Simulation summary

tetragonal Mg$_2$CdO$_3$ (#139), wavelength: 470, thickness: 500, diameter: 20, bias: 1.2, gap: HSE06, bands: semilocal by a photodiode's simulation (drift-diffusion, with HSE06's gap and AMSET on r2SCAN's bands) -> quantum efficiency at 470 nm 0.00 %, bandwidth-efficiency product 0.00 GHz
ilmenite-type NaBiO$_3$ by strained cells' stresses (r2SCAN+rVV10) -> longitudinal modulus, as AMSET was given it 116 GPa
orthorhombic In$_5$P$_3$S$_3$ (#25) by HSE06 hybrid DFT -> volume 26.9 Å³ per atom
orthorhombic Tb$_2$Al (103) surface (#62) by r2SCAN meta-GGA -> surface energy 1.22 J/m²
α-CsSb (#19) by HSE06 hybrid DFT -> volume 48.7 Å³ per atom; vs experiment: volume = 46.16 Å³/atom (diffraction)
cubic Al$_5$Te$_4$Se$_4$ (100) surface (#216) by r2SCAN meta-GGA -> surface energy 0.07 J/m²
tetragonal RbLiMnTe$_2$ (#119) by r2SCAN+rVV10 -> bulk modulus 23 GPa
monoclinic ordered CuAlTe$_{0.5}$S$_{1.5}$ (#5), bands: hse06, direction: fastest, kelvin: 300, field: 100, length: 50, height: 0.1 by ensemble Monte Carlo (on r2SCAN's valleys corrected by HSE06, with an input set by hand) (remark: with an input chosen by hand) -> maximum drift velocity of electrons 1.15 10⁷ cm/s, field at which electrons reach 90% of their maximum velocity 40 kV/cm, fall of the electrons' velocity between the field of its maximum and twice that field 6 %, drift velocity of electrons at 100 kV/cm 1.14 10⁷ cm/s, mean energy of electrons at 100 kV/cm 0.184 eV, mean velocity of electrons over their first 50 nm at 100 kV/cm 1.34 10⁷ cm/s